{"compound": "In2Ga2PAs3", "space_group": "R3m", "method": "PET-MAD-S 1.6 (machine-learned potential)", "formation energy from the elements [eV atom⁻¹]": -0.37}
{"compound": "B-Ta2O5", "space_group": "C2/c", "method": "WC", "remark": "doubtful: it includes the strain energy of another functional's geometry", "formation energy from the elements [eV atom⁻¹]": -3.06, "experiment": "Ta2O5 (β): formation enthalpy -489 kcal/mol (powder, 298.15 K, combustion bomb calorimetry)"}
{"compound": "LiBiCl4", "space_group": "C2/m", "method": "r2SCAN+rVV10", "remark": "doubtful: it includes the strain energy of another functional's geometry", "formation energy from the elements [eV atom⁻¹]": -1.47}
{"compound": "Co2NiRhAg4Cu8", "space_group": "P4mm", "method": "PBEsol", "formation energy from the elements [eV atom⁻¹]": 0.23}
{"compound": "Sr2ZnTeO6", "space_group": "Fm-3m", "method": "MACE-MPA-0 (machine-learned potential)", "formation energy from the elements [eV atom⁻¹]": -2.16}
{"compound": "lithium bismuth antimonide (Li9Bi2Sb)", "space_group": "Immm, No. 71", "method": "LAK", "remark": "doubtful: it includes the strain energy of another functional's geometry", "formation energy from the elements [eV atom⁻¹]": -0.54}
{"compound": "Si5GeC2Sn2", "space_group": "Imm2", "method": "PBEsol", "formation energy from the elements [eV atom⁻¹]": 0.48}
{"compound": "matlockite-type BaFI", "method": "PBE", "formation energy from the elements [eV atom⁻¹]": -3.14}
{"compound": "Ti4PdPt3SnSi3", "space_group": "R3m, No. 160", "method": "rSCAN", "formation energy from the elements [eV atom⁻¹]": -0.90}
{"compound": "dimolybdenum nitride (Mo2N)", "space_group": "R-3m, No. 166", "method": "PBEsol", "remark": "doubtful: it includes the strain energy of another functional's geometry", "formation energy from the elements [eV atom⁻¹]": -0.38, "experiment": "Mo2N (phase not stated): formation enthalpy -19.5 kcal/mol (298.15 K, combustion calorimetry)"}
{"compound": "monoclinic InGaO3", "space_group": "C2/m", "method": "PBE", "formation energy from the elements [eV atom⁻¹]": -1.72}
{"compound": "InGa3As2Sb2", "space_group": "Cm, No. 8", "method": "SCAN", "remark": "doubtful: it includes the strain energy of another functional's geometry", "formation energy from the elements [eV atom⁻¹]": -0.23}
{"compound": "TaInPI", "space_group": "P3m1, No. 156", "system": "isolated sheet, 1L nanosheet", "method": "rev-vdW-DF2", "formation energy from the elements [eV atom⁻¹]": -0.23}
{"compound": "hafnium niobium titanium oxide (HfNb2TiO8)", "space_group": "Cmm2, No. 35", "method": "PBE", "formation energy from the elements [eV atom⁻¹]": -2.86}
{"compound": "Mo3Se2S4", "system": "isolated sheet", "method": "r2SCAN+rVV10", "formation energy from the elements [eV atom⁻¹]": -0.90}
{"compound": "MoAl5", "space_group": "P6322", "method": "PBE", "formation energy from the elements [eV atom⁻¹]": -0.25}
{"compound": "1T-titanium diselenide", "space_group": "P-3m1, No. 164", "method": "PBEsol", "remark": "doubtful: it includes the strain energy of another functional's geometry", "formation energy from the elements [eV atom⁻¹]": -1.13}
{"compound": "ZrNbCN", "space_group": "P3m1, No. 156", "method": "PBEsol", "formation energy from the elements [eV atom⁻¹]": -1.18}
{"compound": "1T-SnSe2", "space_group": "P-3m1", "method": "PBE+D3(BJ)", "formation energy from the elements [eV atom⁻¹]": -0.37, "experiment": "formation enthalpy -120 kJ/mol, or -0.43 eV/atom (298 K, thermochemical tables)"}
{"compound": "Sn3Si7C2", "space_group": "Cm", "method": "LAK", "remark": "doubtful: it includes the strain energy of another functional's geometry", "formation energy from the elements [eV atom⁻¹]": 0.52}
{"compound": "Al3As2Sb", "space_group": "Imm2, No. 44", "method": "PET-OMAD-S (machine-learned potential)", "formation energy from the elements [eV atom⁻¹]": -0.31}
{"compound": "barium tin germanide (BaSnGe2)", "space_group": "Cmcm, No. 63", "method": "r²SCAN", "formation energy from the elements [eV atom⁻¹]": -0.40}
{"compound": "intermetallic Zr3Mn8Al", "space_group": "P3m1, No. 156", "method": "SevenNet-0 (machine-learned potential)", "formation energy from the elements [eV atom⁻¹]": -0.21}
{"compound": "InSbSTe2", "space_group": "R3m", "system": "sheet, 1 layer", "method": "MACE-MPA-0+D3(BJ) (machine-learned potential)", "formation energy from the elements [eV atom⁻¹]": -0.21}
{"compound": "magnesium zinc rhodium oxide (MgZnRh4O8)", "space_group": "F-43m, No. 216", "method": "PBE", "formation energy from the elements [eV atom⁻¹]": -1.12}
{"compound": "intermetallic Mn3Al", "space_group": "Fm-3m, No. 225", "method": "LDA", "remark": "not the ground state; doubtful: it includes the strain energy of another functional's geometry", "formation energy from the elements [eV atom⁻¹]": -0.03}
{"compound": "ZrSnS2Se2", "space_group": "Pm, No. 6", "system": "isolated sheet, 1L nanosheet", "method": "PBE+D3(BJ)", "formation energy from the elements [eV atom⁻¹]": -0.84}
{"compound": "In4Ga3PAs6", "space_group": "R3m, No. 160", "method": "SevenNet-0 (machine-learned potential)", "formation energy from the elements [eV atom⁻¹]": -0.26}
{"compound": "intermetallic TiNbRu2", "space_group": "P4/mmm, No. 123", "method": "PBE", "formation energy from the elements [eV atom⁻¹]": -0.48}
{"compound": "intermetallic FePtGa2", "space_group": "P4/mmm, No. 123", "method": "SevenNet-0 (machine-learned potential)", "formation energy from the elements [eV atom⁻¹]": -0.37}
{"compound": "CoNi2Si6", "space_group": "P-3m1", "method": "PBE", "formation energy from the elements [eV atom⁻¹]": -0.41}
{"compound": "Ba3Ca3Hg4", "space_group": "Amm2", "method": "PBE", "remark": "doubtful: it relaxed to a cell whose proportions differ from the given one's by over 8%", "formation energy from the elements [eV atom⁻¹]": -0.54}